| Compound | Symmetry | Method | Volume [Å³ per atom] | experiment |
|---|---|---|---|---|
| Ni3Sb | I4/mmm, no. 139 | r2SCAN meta-GGA | 13 | Ni3Sb (Pmmn): volume 13.02 Å³/atom (diffraction) |